Computed values

Calculations on orthorhombic PtNiFe<sub>2</sub>Ge<sub>8</sub> [Immm] with SevenNet-l3i5 (machine-learned potential) (remark: without LO-TO splitting) yield a highest phonon wavenumber at q = 0 (without LO–TO splitting) of 309 cm^-1.

Calculations on rhombohedral Al<sub>4</sub>CuCo<sub>2</sub>Rh [R-3m] with PET-OMat-S (machine-learned potential) (remark: without LO-TO splitting) yield a highest phonon wavenumber at q = 0 (without LO–TO splitting) of 332 cm^-1.

With MACE-MPA-0 (machine-learned potential), we obtain for orthorhombic Al<sub>5</sub>Au<sub>3</sub> [Pmmm] (remark: without LO-TO splitting) a highest phonon wavenumber at q = 0 (without LO–TO splitting) of 278 cm^-1.

Calculations on cubic ZnCoRhTa [F-43m] with WC (remark: without LO-TO splitting) yield a highest phonon wavenumber at q = 0 (without LO–TO splitting) of 212 cm^-1.

Calculations on tetragonal In<sub>3</sub>CuP<sub>2</sub>Te<sub>2</sub> [P-4m2] with DFT (LDA) (remark: without LO-TO splitting) yield a highest phonon wavenumber at q = 0 (without LO–TO splitting) of 313 cm^-1.

Calculations on hexagonal PbTe [P6<sub>3</sub>mc] (fixed HgTe cell) with MACE-MPA-0 (machine-learned potential) (remark: without LO-TO splitting) yield a highest phonon wavenumber at q = 0 (without LO–TO splitting) of 158 cm^-1. In experiments on unstrained PbTe (rocksalt, Fm-3m), the highest zone-centre phonon is 31.46 cm⁻¹ (296 K, inelastic neutron scattering).

With hybrid DFT (HSE06), we obtain for tetragonal Ru<sub>5</sub>MoSi<sub>4</sub> [P4/mmm] (remark: without LO-TO splitting) a highest phonon wavenumber at q = 0 (without LO–TO splitting) of 480 cm^-1.

Calculations on trigonal Bi<sub>2</sub>RaO<sub>6</sub> [P-31m] with DFT (PBEsol) (remark: without LO-TO splitting) yield a highest phonon wavenumber at q = 0 (without LO–TO splitting) of 552 cm^-1.

With DFT (PBEsol), we obtain for orthorhombic TlNbHf<sub>2</sub> [Cmcm] (remark: without LO-TO splitting) a highest phonon wavenumber at q = 0 (without LO–TO splitting) of 175 cm^-1.

Calculations on tetragonal Ni<sub>5</sub>PdPtCo [P4/mmm] with PET-OMat-S (machine-learned potential) (remark: without LO-TO splitting) yield a highest phonon wavenumber at q = 0 (without LO–TO splitting) of 266 cm^-1.

Calculations on tetragonal GaNi<sub>2</sub>Co [P4/mmm] (ε<sub>biax</sub> = -2% in the (001) plane) with hybrid DFT (HSE06) (remark: without LO-TO splitting) yield a highest phonon wavenumber at q = 0 (without LO–TO splitting) of 277 cm^-1.

Calculations on tetragonal AlCd<sub>5</sub>Ag<sub>4</sub> [P4/mmm] with MACE-MPA-0 (machine-learned potential) (remark: without LO-TO splitting) yield a highest phonon wavenumber at q = 0 (without LO–TO splitting) of 166 cm^-1.

With SevenNet-0+D3(BJ) (machine-learned potential), we obtain for monoclinic C<sub>4</sub>H<sub>12</sub>Br<sub>4</sub>CuN<sub>2</sub> [C2/c] (at 12 GPa) (remark: doubtful: it relaxed to a cell whose proportions differ from the given one's by over 8%; without LO-TO splitting) a highest phonon wavenumber at q = 0 (without LO–TO splitting) of 3158 cm^-1.

Calculations on trigonal BiMgKI<sub>6</sub> [P312] with PET-OMAD-S (machine-learned potential) (remark: without LO-TO splitting) yield a highest phonon wavenumber at q = 0 (without LO–TO splitting) of 207 cm^-1.

With DFT (PBEsol), we obtain for tetragonal In<sub>3</sub>Ti<sub>2</sub> [P4/m] (remark: without LO-TO splitting) a highest phonon wavenumber at q = 0 (without LO–TO splitting) of 242 cm^-1.

With DFT (LDA), we obtain for tetragonal HgCuNaSiS<sub>4</sub> [I-4] (remark: without LO-TO splitting) a highest phonon wavenumber at q = 0 (without LO–TO splitting) of 522 cm^-1.

Calculations on Rh2Cu3 [R-3m] with hybrid DFT (HSE06) (remark: without LO-TO splitting) yield a highest phonon wavenumber at q = 0 (without LO–TO splitting) of 239 cm^-1.

Calculations on ScTiCu [Cmmm] with PET-OMat-S (machine-learned potential) (remark: without LO-TO splitting) yield a highest phonon wavenumber at q = 0 (without LO–TO splitting) of 252 cm^-1.

Calculations on C5H5NS3 [P-1] with r²SCAN+D3(BJ) (remark: without LO-TO splitting) yield a highest phonon wavenumber at q = 0 (without LO–TO splitting) of 3182 cm^-1.

Calculations on hexagonal GaV<sub>4</sub>GeC<sub>2</sub> [P-6m2] with MACE-MPA-0 (machine-learned potential) (remark: without LO-TO splitting) yield a highest phonon wavenumber at q = 0 (without LO–TO splitting) of 533 cm^-1.

Calculations on trigonal ordered Ga<sub>0.25</sub>Al<sub>0.75</sub>Sb<sub>0.25</sub>As<sub>0.75</sub> [P3m1] with GFN1-xTB (tight binding) (remark: without LO-TO splitting) yield a highest phonon wavenumber at q = 0 (without LO–TO splitting) of 386 cm^-1.

Calculations on rhombohedral Al<sub>2</sub>In<sub>3</sub>N<sub>2</sub>As<sub>3</sub> [R3m] with MACE-MPA-0 (machine-learned potential) (remark: without LO-TO splitting) yield a highest phonon wavenumber at q = 0 (without LO–TO splitting) of 663 cm^-1.

Calculations on hcp Ni [P6<sub>3</sub>/mmc] (ε<sub>biax</sub> = -1% in the (10-10) plane) with MEAM (force field) (remark: without LO-TO splitting) yield a highest phonon wavenumber at q = 0 (without LO–TO splitting) of 323 cm^-1.

With SevenNet-0 (machine-learned potential), we obtain for trigonal In<sub>6</sub>N<sub>4</sub>PAs [P3m1] (remark: without LO-TO splitting) a highest phonon wavenumber at q = 0 (without LO–TO splitting) of 482 cm^-1.

With SevenNet-l3i5 (machine-learned potential), we obtain for TiV2CrC4 [R3m] (remark: without LO-TO splitting) a highest phonon wavenumber at q = 0 (without LO–TO splitting) of 746 cm^-1.

With DFT (PBEsol), we obtain for orthorhombic Sc<sub>3</sub>Mg<sub>5</sub> [Cmmm] (remark: without LO-TO splitting) a highest phonon wavenumber at q = 0 (without LO–TO splitting) of 266 cm^-1.

Calculations on cubic Ag<sub>3</sub>Hf [Pm-3m] with SevenNet-0 (machine-learned potential) (remark: without LO-TO splitting) yield a highest phonon wavenumber at q = 0 (without LO–TO splitting) of 149 cm^-1.

With CHGNet 0.3.0 (machine-learned potential), we obtain for cubic ZrB<sub>12</sub> [Fm-3m] (ε<sub>biax</sub> = +2.4% in the (111) plane) (remark: without LO-TO splitting) a highest phonon wavenumber at q = 0 (without LO–TO splitting) of 939 cm^-1. Experimentally, unstrained ZrB12 (Fm-3m) has a highest zone-centre phonon of 1090 cm⁻¹ (single crystal, polarised Raman scattering).

With PET-OMat-S (machine-learned potential), we obtain for orthorhombic ordered ZnSe<sub>0.1</sub>S<sub>0.1</sub>Te<sub>0.8</sub> [C222] (remark: without LO-TO splitting) a highest phonon wavenumber at q = 0 (without LO–TO splitting) of 253 cm^-1.

Calculations on rhombohedral ordered HgS<sub>0.25</sub>Te<sub>0.75</sub> [R3m] with PET-MAD-S 1.6 (machine-learned potential) (remark: without LO-TO splitting) yield a highest phonon wavenumber at q = 0 (without LO–TO splitting) of 237 cm^-1.

With MACE-MPA-0 (machine-learned potential), we obtain for trigonal Ni<sub>3</sub>Zr<sub>2</sub>Si<sub>4</sub> [P-3m1] (remark: without LO-TO splitting) a highest phonon wavenumber at q = 0 (without LO–TO splitting) of 334 cm^-1.

With PET-OMat-S (machine-learned potential), we obtain for monoclinic Zn<sub>8</sub>Pd<sub>3</sub> [C2/m] (remark: without LO-TO splitting) a highest phonon wavenumber at q = 0 (without LO–TO splitting) of 192 cm^-1.